[r2SCAN+SOC] AlMoN2Ti2 (#44), at 16 GPa: DOS near E_F (about ±0.2 eV) = 0.594 states/eV per atom
[DFT (PBEsol)] Cu2HgS4Si (#7), +3% shear strain between [001] and [010]: strain energy = 1.463 meV per atom, σ_shear = 0.830 GPa
[optB88-vdW] cubic antiperovskite Ca3OSn, +1.5% biaxial strain in the (111) plane: theoretical VBM–CBM gap = 0.00 eV
[HSE06+D3(BJ)] STaTi (#129): volume per atom = 15.4 Å^3/atom
[WC] FNa3Te (#221), -2.4% biaxial strain in the (001) plane: theoretical minimum direct energy gap = 2.515 eV
[PET-MAD-S 1.6 (machine-learned potential)] W5Mo3 (P-4m2): arithmetic mean of the Voigt and Reuss shear moduli = 91.14 GPa, Hill Young's modulus E_H = 241.2 GPa, single-crystal elastic constant C11 = 410.4 GPa, single-crystal elastic constant C12 = 132.6 GPa, single-crystal elastic constant C13 = 138.0 GPa, single-crystal elastic constant C33 = 410.9 GPa
[PET-OMat-S (machine-learned potential)] B2Co2FePt (#42): maximum zone-centre vibrational frequency of the computational cell = 534.8 cm⁻¹
[HSE12] CdSnO3 (cadmium metastannate) (#11), -2.25% uniaxial strain along [010]: theoretical VBM–CBM gap = 2.91 eV; vs observed: unstrained CdSnO3 (Pnma): band gap = 3.0 eV (powder)